Calculated properties

Measurements on ZnS (P63mc) find a volume of 19.81 Å³/atom (4-layer polytype, diffraction). 4H-ZnS (initial symmetry P63mc) was studied in GGA-PBE, where its atomic volume equals 20.5 A^3/atom. Within GGA-PBEsol, NaAgH2O2 in #18 is found to have a G_Hill of 11.88 GPa, an E_Hill of 30.89 GPa, a VRH Poisson's ratio of 0.300, a polycrystalline longitudinal sound velocity of 3.115 km s⁻¹ and a shear sound speed (polycrystalline) of 1.665 km s⁻¹. As measured, unstrained CdGa2Se4 (I-4) has a volume of 25.28 Å³/atom (diffraction). defect chalcopyrite CdGa2Se4 in I-4 (-3% biaxial strain in the (001) plane) was studied in r²SCAN, where its atomic volume equals 25.4 A^3/atom. Within WC, Ge2Sb2STe4 in #8 (remark: doubtful: it includes the strain energy of another functional's geometry) is found to have a ΔEf of -0.06 eV per atom. Experimentally, LiSi2N3 (Cmc21) has an optical gap of 6.4 eV (the energy of exciton creation, at an unstated temperature, by diffuse reflectance). Within revPBE, LiSi2N3 in #36 is found to have a calculated bandgap of 5.27 eV. AgFeS2O8 in #12 was studied in GGA-PBE (remark: doubtful: it includes the strain energy of another functional's geometry), where its ΔEf equals -1.10 eV per atom. HfSnO4 in #13 (keeping the HfTiO4 lattice) was studied in r²SCAN, where its ⟨dNN⟩ equals 1.987 Å and its mean bond length between the Sn site and its 6 nearest neighbours equals 2.034 Å. Within GGA-PBEsol, Mo7CrN8 in P3m1 (+3.6% biaxial strain in the (0001) plane) is found to have a cell parameter a of 5.856 Å, a c lattice constant of 5.434 Å, a mass density of 8.599 g cm⁻³, a ⟨dNN⟩ of 2.112 Å, a d_min(Cr–first shell) of 2.052 Å and a longest Cr–neighbour distance in the first coordination sphere of 2.195 Å. TaNbP2 in Imm2 was studied in DFT-LDA (remark: doubtful: it includes the strain energy of another functional's geometry), where its ΔEf equals -1.06 eV per atom. Nb3ZrCN3 in Pm (+1.2% biaxial strain in the (001) plane) was studied in GGA-PBEsol, where its atomic volume equals 11.1 A^3/atom. In experiments on Fe (Im-3m), the shear modulus is 84 GPa (α, bcc), the Young's modulus is 197 GPa (298 K) and the C11 is 241 GPa (α, 298 K). Within GGA-PBEsol, bcc Fe is found to have a DOS within ~0.2 eV of EF of 0.948 states/eV per atom, a mean Fermi speed of 4.158 10⁵ m/s, a spin polarization ratio near the Fermi energy of 45.09 %, a G_Hill of 98.95 GPa, an E_Hill of 257.8 GPa and a C11 of 313.6 GPa. Experiment gives Cd0.5Zn0.5S0.5Se0.5 (wurtzite, P63mc) a band gap of 2.43 eV (film, 300 K, optical transmission). Within HSE06@PBE, CdZnSSe in #156 is found to have a calculated bandgap of 2.00 eV. Mg3ZnO4 in #47 (under +3.38% shear between [001] and [100]) was studied in r2SCAN+rVV10, where its calculated bandgap equals 3.46 eV. Heusler TiRu2Al in #225 was studied in r²SCAN, where its atomic volume equals 13.9 A^3/atom. Ca2ScNbO6 in #123 was studied in GGA-PBEsol, where its ΔEf equals -3.06 eV per atom. Within GGA-PBE, an isolated sheet of LiAlBr4 is found to have an electron affinity χ of 3.63 eV. Si5GeN8 in #9 (under uniaxial strain of -1.6% in the [100] direction) was studied in PET-MAD-S 1.6 (machine-learned potential), where its ΔE vs. the undeformed cell equals 2.790 meV per atom and its stress along the uniaxial loading direction (positive for tension) equals -5.172 GPa. Within HSE06@PBE, GeF2 in #19 is found to have a calculated bandgap of 5.03 eV. Within r²SCAN, ScBAs2 in #156 is found to have an atomic volume of 18.3 A^3/atom. Within GGA-PBEsol, LaBiFe2O6 in #155 (-0.8% equibiaxial strain in (0001)) is found to have a DOS within ~0.2 eV of EF of 0.557 states/eV per atom, a spin polarization ratio near the Fermi energy of -63.29 %, a largest atomic spin magnetic moment of 2.610 Bohr magnetons, a ΔE vs. the undeformed cell of 1.422 meV per atom and a ⟨σ∥⟩ (tension positive) of -2.292 GPa. Within PET-OMAD-S (machine-learned potential), Ru2Nb3N5 in #166 is found to have a ΔEf of -0.56 eV per atom. In8Te2Se3S3 in #156 was studied in PBE+D3(BJ), where its cell parameter a equals 4.039 Å, its c lattice constant equals 33.27 Å, its mass density equals 5.323 g cm⁻³ and its ⟨dNN⟩ equals 2.657 Å. Within GGA-PBEsol, an isolated sheet of BiSb5Se3Te6 (uniaxial strain εxx = +0.75%, x ∥ shortest lattice vector) is found to have a calculated Eg (direct) of 0.864 eV. Au2BiS3 in #14 was studied in PET-OMat-S (machine-learned potential), where its atomic volume equals 25.2 A^3/atom. Within GGA-PBE, Li2TaNbO6 in #148 is found to have an atomic volume of 10.8 A^3/atom. Sr3PBi in #221 was studied in GGA-PBEsol, where its polycrystalline longitudinal sound velocity equals 3.770 km s⁻¹, its shear sound speed (polycrystalline) equals 2.268 km s⁻¹ and its Debye temperature from elastic constants equals 223.9 K. Fe3Pd in #187 was studied in revPBE (remark: doubtful: it includes the strain energy of another functional's geometry), where its ΔEf equals 0.25 eV per atom. Within DFT-LDA, W2SSe3 in #187 (uniaxially strained by -3% along [11-20], zero transverse strain) is found to have a calculated bandgap of 0.44 eV. Within DFT-LDA, CoAg in #187 (under uniaxial strain of -3.6% in the [11-20] direction) is found to have a cell parameter a of 2.655 Å, a c lattice constant of 4.420 Å, a mass density of 10.56 g cm⁻³, a ⟨dNN⟩ of 2.546 Å, a d_min(Co–first shell) of 2.546 Å and a longest Co–neighbour distance in the first coordination sphere of 2.686 Å. In experiments on NbN (P63/mmc), a = 2.967, c = 5.547 Å (δ', anti-NiAs type). In experiments on NbN (cubic, Fm-3m), the density is 8360 kg/m³. Within r²SCAN, anti-NiAs-type NbN is found to have a mass density of 8.189 g cm⁻³, a ⟨dNN⟩ of 2.234 Å, a cell parameter a of 2.926 Å, a c lattice constant of 5.847 Å and a mean bond length between the Nb site and its 6 nearest neighbours of 2.234 Å. Hg2SSe in #186 was studied in GGA-PBE (remark: doubtful), where its C44 equals 12.26 GPa, its VRH Poisson's ratio equals 0.360, its polycrystalline longitudinal sound velocity equals 2.958 km s⁻¹, its shear sound speed (polycrystalline) equals 1.384 km s⁻¹ and its Debye temperature from elastic constants equals 151.1 K. Within GGA-PBEsol, Ga4B3P7 in Cm (+1.5% uniaxial strain along [001]) is found to have a harmonic mean of the directional hole effective masses of 0.268 mₑ.